Simulation summary

According to PBEsol, MnCoGe (space group P63/mmc, No. 194) (-1.5% axial strain in the [11-20] direction) has a volume per atom of 12 Å^3/atom.

At the WC level, Sc3Cu2Cd (space group P4/mmm, No. 123) shows a volume per atom of 18 Å^3/atom.

At the HSE06 level, AlPO2Se2 (space group P1, No. 1) shows a volume per atom of 22 Å^3/atom.

According to r2SCAN, BaCaPt (space group P4/nmm, No. 129) has a volume per atom of 31 Å^3/atom.

According to GFN1-xTB (tight binding), zinc-blende SnGe has a volume per atom of 28 Å^3/atom.

At the SevenNet-0 (machine-learned potential) level, HfMn2Ga4 (space group Immm, No. 71) shows a volume per atom of 16 Å^3/atom.

At the PET-OMat-S (machine-learned potential) level, Rb2CaBr4 (space group I4/mmm) shows a volume per atom of 41 Å^3/atom.

According to PBEsol, Sc2TaC2 (space group C2/c, No. 15) (biaxial ε_∥ = -1%, (001) plane) has a volume per atom of 14 Å^3/atom.

At the PET-OMat-S (machine-learned potential) level, h-TiAl2 shows a volume per atom of 16 Å^3/atom. Measurements on it find a volume of 16.09 Å³/atom (diffraction).

At the LDA level, Zr2FeAl3 (space group R-3m) (spins parallel) (remark: doubtful) shows a volume per atom of 16 Å^3/atom.

At the HSE06 level, Zn3BeN2O (space group P4/mmm, No. 123) shows a volume per atom of 10 Å^3/atom.

According to HSE06, Co5AlCu (space group I4mm, No. 107) (remark: doubtful) has a volume per atom of 12 Å^3/atom.

According to r2SCAN, MgRh2S4 (space group Fd-3m) has a volume per atom of 18 Å^3/atom.

At the PET-OMat-S+D3(BJ) (machine-learned potential) level, SnTeS4 (space group P-1) (P-1 order with 58% unlike pairs) shows a volume per atom of 23 Å^3/atom.

At the r2SCAN+rVV10 level, Ta2Sn2S7Se (space group P3m1) shows a volume per atom of 22 Å^3/atom.

At the LDA level, Hf3SSe5 (space group P31m) shows a volume per atom of 23 Å^3/atom.